First-principles data

[r2SCAN] La2Pt4Al3Sn in P-4m2, tetragonal: lattice constant a = 4.401 Å, lattice constant c = 10.45 Å
[r2SCAN+D3(BJ)] Pt5S4Se3Te3 in P1, triclinic: lattice constant a = 3.754 Å, lattice constant b = 6.439 Å, lattice constant c = 13.96 Å
[r2SCAN] PtPd3Te8 in C2/m, monoclinic, P substitutional on Te (P_Te) (site 2 of 3), sublattice concentration 1/24: lattice constant a = 10.52 Å, lattice constant b = 8.098 Å, lattice constant c = 8.760 Å, mean distance from the doped site to its 3 nearest neighbours = 2.431 Å, change in volume per atom = -1.065 %
[r2SCAN] RuNiCu in P3m1, trigonal, Ir substitutional on Ru (Ir_Ru), sublattice concentration 1/9: lattice constant a = 2.595 Å, lattice constant c = 6.212 Å, mean distance from the doped site to its 12 nearest neighbours = 2.596 Å, change in volume per atom = 0.278 %
[HSE06] RbBeCl3 in C2/m, monoclinic, Br substitutional on Cl (Br_Cl) (4-fold site), sublattice concentration 1/18: lattice constant a = 11.45 Å, lattice constant b = 8.909 Å, lattice constant c = 5.498 Å, mean distance from the doped site to its nearest neighbour = 2.159 Å, change in volume per atom = 1.350 %
[r2SCAN+D3(BJ)] Ta2Nb2MoSe10 in Cm, monoclinic, Sb substitutional on Se (Sb_Se) (site 8 of 10), sublattice concentration 1/30: lattice constant a = 5.916 Å, lattice constant b = 3.417 Å, lattice constant c = 32.34 Å, mean distance from the doped site to its 3 nearest neighbours = 2.910 Å, change in volume per atom = 0.246 %
[r2SCAN] In7GaAs4Sb4 in Pm, Ge substituting for As (site 1 of 4), 1 in 8: lattice constant a = 7.740 Å, lattice constant b = 4.387 Å, lattice constant c = 14.80 Å, mean distance from the doped site to its 4 nearest neighbours = 2.570 Å, change in volume per atom = -0.214 %
[r2SCAN] Sr3Ga3Ge2TaO14 in P321, trigonal, Si substitutional on Ga (Si_Ga), sublattice concentration 1/6: lattice constant a = 8.355 Å, lattice constant c = 5.157 Å, mean distance from the doped site to its 4 nearest neighbours = 1.648 Å, change in volume per atom = -0.290 %
[r2SCAN] Al8P5As3 in Cm, monoclinic, Si substitutional on As (Si_As) (site 2 of 2), with 8.33% silicon: lattice constant a = 12.91 Å, lattice constant b = 7.813 Å, lattice constant c = 6.796 Å, mean distance from the doped site to its 4 nearest neighbours = 2.416 Å, change in volume per atom = 0.102 %
[r2SCAN] CsRbTl2I4 in P2/m, monoclinic, Sr substitutional on Cs (Sr_Cs), sublattice concentration 1/4: lattice constant a = 9.162 Å, lattice constant b = 5.223 Å, lattice constant c = 8.648 Å, mean distance from the doped site to its 6 nearest neighbours = 3.321 Å, change in volume per atom = -1.738 %
[PBEsol] Sr2Pd2Ga, (100) slab, approximately 10 Å thick, indexed in the unit cell of the ordered structure: lattice constant a = 5.938 Å, lattice constant b = 7.995 Å, mean distance to the nearest neighbour = 2.709 Å, height between the outermost atoms = 8.308 Å
[r2SCAN+D3(BJ)] sudovikovite (PtSe2), Si substitutional on Se (Si_Se), sublattice concentration 1/18: lattice constant a = 3.744 Å, lattice constant c = 4.945 Å, mean distance from the doped site to its 3 nearest neighbours = 2.448 Å, change in volume per atom = -4.817 %
[r2SCAN+rVV10] β-InSe: lattice constant a = 4.017 Å, lattice constant c = 16.93 Å; vs observed: a = 4, c = 16.62 Å (powder, X-ray diffraction)
[r2SCAN] Y9In3N2 in P-3m1, trigonal, Pb substitutional on In (Pb_In) (site 2 of 2), sublattice concentration 1/6: lattice constant a = 6.843 Å, lattice constant c = 8.401 Å, mean distance from the doped site to its 12 nearest neighbours = 3.434 Å, change in volume per atom = 0.117 %
[HSE06] cubic perovskite TlMnCl3 in Pm-3m, cubic, O substitutional on Cl (O_Cl), sublattice concentration 1/18: lattice constant a = 5.012 Å, mean distance from the doped site to its 2 nearest neighbours = 1.834 Å, change in volume per atom = -2.395 %
[PBEsol] W2Ir3Co3 in P-6m2, Rh substituting for Ir, 11.1% Rh: lattice constant a = 5.343 Å, lattice constant c = 4.180 Å, mean distance from the doped site to its 12 nearest neighbours = 2.636 Å, change in volume per atom = -0.243 %
[r2SCAN] LaRh2P2 in P4/nmm: lattice constant a = 4.199 Å, lattice constant c = 9.615 Å
[PBEsol] hcp Y in P63/mmc, hexagonal: lattice constant a = 3.598 Å, lattice constant c = 5.594 Å, density = 4.707 g/cm³, mean distance to the nearest neighbour = 3.484 Å, mean distance from Y to its 12 nearest neighbours = 3.541 Å; vs observed: a = 3.648, c = 5.732 Å (α-Y, Mg type), density = 4.469 g/cm³ (α, hcp)
[r2SCAN+D3(BJ)] NbMoS3Se in P1, triclinic, I substitutional on Se (I_Se), sublattice concentration 1/6: lattice constant a = 3.302 Å, lattice constant b = 5.718 Å, lattice constant c = 6.463 Å, mean distance from the doped site to its 3 nearest neighbours = 2.776 Å, change in volume per atom = 1.755 %
[r2SCAN] ilmenite-type LiNbO3, Sn substitutional on Nb (Sn_Nb), sublattice concentration 1/8: lattice constant a = 5.226 Å, lattice constant c = 14.21 Å, mean distance from the doped site to its 6 nearest neighbours = 2.071 Å, change in volume per atom = 0.561 %
[r2SCAN] orthorhombic perovskite ZnGeO3, Cu substitutional on Zn (Cu_Zn), sublattice concentration 1/8: lattice constant a = 5.084 Å, lattice constant b = 7.273 Å, lattice constant c = 5.014 Å, mean distance from the doped site to its 4 nearest neighbours = 2.010 Å, change in volume per atom = 0.082 %
[r2SCAN] Ru5Si3 in Pbam, orthorhombic: lattice constant a = 5.240 Å, lattice constant b = 9.793 Å, lattice constant c = 4.022 Å
[r2SCAN] auricupride (AuCu3), Sb substitutional on Au (Sb_Au), sublattice concentration 1/8: lattice constant a = 3.751 Å, mean distance from the doped site to its 12 nearest neighbours = 2.684 Å, change in volume per atom = 1.408 %
[r2SCAN] Sn2GeSi3N8 in C2/m, monoclinic, Sb substitutional on Si (Sb_Si) (6-fold site), sublattice concentration 1/6: lattice constant a = 10.22 Å, lattice constant b = 5.970 Å, lattice constant c = 5.912 Å, mean distance from the doped site to its 6 nearest neighbours = 2.149 Å, change in volume per atom = 4.539 %
[PBEsol] CaNi4O8 in R-3m, Pd substituting for Ni (site 1 of 2), 1 in 8: lattice constant a = 5.733 Å, lattice constant c = 16.45 Å, mean distance from the doped site to its 6 nearest neighbours = 1.978 Å, change in volume per atom = 1.842 %
[r2SCAN] Ti3TaNb2Ru6 in P-3m1: lattice constant a = 4.402 Å, lattice constant c = 10.80 Å, density = 10.23 g/cm³, mean distance to the nearest neighbour = 2.688 Å, shortest distance between two atoms = 2.681 Å
[PBEsol] Sc2FeRh5B2 in P4/mbm, Co substituting for Rh (14-fold site), 1 in 20: lattice constant a = 9.155 Å, lattice constant c = 3.041 Å, mean distance from the doped site to its 2 nearest neighbours = 2.104 Å, change in volume per atom = -0.681 %
[r2SCAN] Ca2Cu3Ge in P63/mmc, hexagonal: lattice constant a = 5.341 Å, lattice constant c = 8.449 Å, density = 5.464 g/cm³, mean distance to the nearest neighbour = 2.748 Å, shortest distance between two atoms = 2.617 Å
[PBEsol] DyCoIn5 in P4/mmm, tetragonal, Cd substitutional on In (Cd_In) (12-fold site), sublattice concentration 1/20: lattice constant a = 4.508 Å, lattice constant c = 7.356 Å, mean distance from the doped site to its 12 nearest neighbours = 3.171 Å, change in volume per atom = -0.314 %
[r2SCAN+rVV10] ZrTe5 in Cmcm, orthorhombic, Pd substitutional on Zr (Pd_Zr), sublattice concentration 1/6: lattice constant a = 3.984 Å, lattice constant b = 14.76 Å, lattice constant c = 13.86 Å, mean distance from the doped site to its 8 nearest neighbours = 2.986 Å, change in volume per atom = 0.285 %
[r2SCAN] Ni4AlGe in Pmc21, orthorhombic: lattice constant a = 3.762 Å, lattice constant b = 7.287 Å, lattice constant c = 4.959 Å
[r2SCAN] TaNbSn4 in I4/mcm, Pb substituting for Sn, 1 in 16: lattice constant a = 6.914 Å, lattice constant c = 11.42 Å, mean distance from the doped site to its 13 nearest neighbours = 3.327 Å, change in volume per atom = 0.445 %